DFT results

| crystal | space group | system | theory | result | experiment |
|---|---|---|---|---|---|
| MoTe2 | - | nanosheet | DFT (PBEsol) | lowest optical phonon at the zone centre (negative if imaginary) 118.0 cm⁻¹ | - |
| wurtzite CdS | - | under biaxial strain of +2% in the (0001) plane, other dimensions fixed | DFT (PBEsol) | lowest optical phonon at the zone centre (negative if imaginary) 46.63 cm⁻¹ | - |
| Y2Al3BN6 | Cm | - | SevenNet-0 (machine-learned potential) | lowest optical phonon at the zone centre (negative if imaginary) -531.6 cm⁻¹ | - |
| MgZnO2 | P4mm | +0.75% axial strain in the [001] direction | DFT (PBEsol) | lowest optical phonon at the zone centre (negative if imaginary) 97.98 cm⁻¹; mean electronic relative permittivity 4.214; long-wavelength refractive index (mean over directions) 2.053; birefringence (extraordinary less ordinary index) -0.028 | - |
| GaAlN2 | P3m1 | (0001) in-plane biaxial strain of -0.5% | DFT (PBEsol) | lowest optical phonon at the zone centre (negative if imaginary) 179.7 cm⁻¹; mean electronic relative permittivity 5.107; long-wavelength refractive index (mean over directions) 2.260; birefringence (extraordinary less ordinary index) 0.044 | Al0.5Ga0.5N (alloy, P63mc): electronic permittivity 4.4 (film, in the basal plane, infrared ellipsometry) |
| zinc-blende AlP | F-43m | -0.8% biaxial strain in the (001) plane | PBE+D3(BJ) | lowest optical phonon at the zone centre (negative if imaginary) 450.3 cm⁻¹ | - |
| Pb2CdSeTe2 | P-3m1 | - | DFT (PBE) | lowest optical phonon at the zone centre (negative if imaginary) 37.04 cm⁻¹ | - |
| hexagonal NiS | - | - | DFT (PBEsol) | lowest optical phonon at the zone centre (negative if imaginary) 94.15 cm⁻¹ | - |
| LuFe4P12 | Im-3 | - | PET-OMat-S (machine-learned potential) | lowest optical phonon at the zone centre (negative if imaginary) 42.21 cm⁻¹ | - |
| wurtzite GaN | - | - | DFT-LDA | lowest optical phonon at the zone centre (negative if imaginary) 139.0 cm⁻¹; mean electronic relative permittivity 5.665; long-wavelength refractive index (mean over directions) 2.380; birefringence (extraordinary less ordinary index) 0.036 | electronic permittivity 5.3, refractive index 2.33 (hexagonal, at 1240 nm, at 1 eV) |
| HfB2 | P6/mmm | in the TaB2 lattice | vdW-DF-cx | lowest optical phonon at the zone centre (negative if imaginary) 503.4 cm⁻¹ | - |
| α-GeTe | R3m | (0001) in-plane biaxial strain of +0.75% | revPBE | lowest optical phonon at the zone centre (negative if imaginary) 104.8 cm⁻¹ | - |
| trigonal Te | P3121 | - | DFT (PBE) | lowest optical phonon at the zone centre (negative if imaginary) 82.21 cm⁻¹ | - |
| NbZrO4 | P-4m2 | - | DFT (PBEsol) | lowest optical phonon at the zone centre (negative if imaginary) 69.45 cm⁻¹ | - |
| CdCl2 | - | nanosheet, +1.6% in-plane biaxial strain | DFT (PBEsol) | lowest optical phonon at the zone centre (negative if imaginary) 125.2 cm⁻¹ | - |
| NbWS4 | P-6m2 | (0001) in-plane biaxial strain of +1.5% | GFN1-xTB (tight binding) | lowest optical phonon at the zone centre (negative if imaginary) 14.66 cm⁻¹ | - |